Computed values

Q: What does PBEsol give for tetragonal Mn3Al2Hf [P4/mmm] (shear strain of +3.6% between the [100] and [001] directions)?
A: The density of states within about 0.2 eV of the Fermi energy is 0.867 states/eV per atom, the spin polarization near the Fermi level is -71.21 %, the largest on-site spin moment is 2.001 Bohr magnetons, the elastic strain energy is 4.955 meV atom⁻¹ and the shear stress σ_s is 3.206 GPa.

Task: estimate the HSE06+D3(BJ) result for monoclinic Ta2CSeTe [Cm].
Answer: density of states within about 0.4 eV of the Fermi energy 0.136 states/eV per atom

Q: What does LDA+SOC give for cubic Cu2Rh [Fd-3m]?
A: The density of states within about 0.2 eV of the Fermi energy is 1.175 states/eV per atom, the largest on-site spin moment is 0.436 Bohr magnetons and the largest orbital moment magnitude on any atom is 0.066 Bohr magnetons.

Q: What does MS-PBEl give for alpha-V2Zn2O7 (-1.5% [001] uniaxial strain)?
A: The σ (uniaxial, tension positive) is -1.429 GPa.

Q: What does PET-MAD-S 1.6 (machine-learned potential) give for Sr2Sc [R-3m]?
A: The average volume per atom is 40.2 Å³ per atom.

Q: What does PBEsol give for orthorhombic Pd2Ti3Zr [Amm2]?
A: The bulk elastic modulus is 148 GPa.

Task: estimate the r2SCAN result for tetragonal CuPt4 [I4/mmm].
Answer: formation energy per atom -0.06 eV per atom

Q: What does PET-OMat-S (machine-learned potential) give for hexagonal Mg4TeSe3 [P6_3mc]?
A: The bulk elastic modulus is 41 GPa.

Q: What does r2SCAN give for Th3P4-type Ti3N4 [I-43d]?
A: The density is 5.183 g/cc, the average nearest-neighbor distance is 2.018 Å, the a is 6.348 Å and the average nearest-neighbor distance at the 8-coordinate Ti site is 2.211 Å.

Q: What does PBEsol give for D022 Pd3Nb [I4/mmm]?
A: The lowest optical-branch frequency at the BZ center (negative for an imaginary mode) is 154.5 cm⁻¹.

Task: estimate the r2SCAN+SOC result for orthorhombic MoHf2N [Immm].
Answer: calculated band gap E_g 0.00 eV

Q: What does r2SCAN give for MgAu3 [I4/mmm] (on the lattice of TiAu3)?
A: The average nearest-neighbor distance is 2.839 Å and the average nearest-neighbor distance at the 12-coordinate Mg site is 2.892 Å.

Q: What does r2SCAN give for trigonal Re3Se4Te2 [P-3m1]?
A: The density of states within about 0.2 eV of the Fermi energy is 0.743 states/eV per atom.

Task: estimate the vdW-DF-C09 result for cubic Ni4ZrMg [F-43m].
Answer: density of states within about 0.2 eV of the Fermi energy 0.587 states/eV per atom

Q: What does PBEsol give for trigonal TlGeGaF6 [P3]?
A: The modulus of rigidity (Hill average) is 9.30 GPa, the VRH-averaged elastic modulus E is 24.28 GPa, the elastic constant C11 is 53.14 GPa, the elastic constant C12 is 36.93 GPa and the elastic constant C13 is 9.15 GPa.

Task: estimate the PET-OMAD-S (machine-learned potential) result for CaMg2Te3 [Cmcm].
Answer: bulk elastic modulus 34 GPa

Q: What does r2SCAN give for AgTlGeSe4 [I-4]?
A: The lowest optical-branch frequency at the BZ center (negative for an imaginary mode) is 42.07 cm⁻¹.

Task: estimate the AM05 result for monoclinic CsHSe [P2_1/m].
Answer: average volume per atom 34.9 Å³ per atom

Q: What does HISS give for AlB2-type CrB2 (shear strain of +1.5% between the [1-100] and [11-20] directions)?
A: The calculated band gap E_g is 0.00 eV.
Measurements on unstrained CrB2 (P6/mmm) find a band gap of 0 eV (a metal, no gap).

Task: estimate the PBEsol result for Tl2SnPbSe3 [Cm] (on the lattice of Tl2SnPbS3).
Answer: lowest optical-branch frequency at the BZ center (negative for an imaginary mode) 38.08 cm⁻¹

Q: What does PBEsol give for tetragonal Ag3NaBr3I [P4/mmm]?
A: The average volume per atom is 24.6 Å³ per atom.

Task: estimate the r2SCAN result for tetragonal AlTa8 [I4/mmm] ((001)-plane biaxial strain: +1%).
Answer: strain perpendicular to the (001) plane -1.324 %

Task: estimate the HSE06 result for tetragonal AlSr2O3H [I4mm] ((110)-plane biaxial strain: -3%).
Answer: calculated band gap E_g 5.32 eV

Q: What does r2SCAN give for Sr2ZnIn3 [Cm] (on the lattice of Sr2MgIn3)?
A: The average nearest-neighbor distance is 3.094 Å and the average nearest-neighbor distance at the 4-coordinate Zn site is 2.920 Å.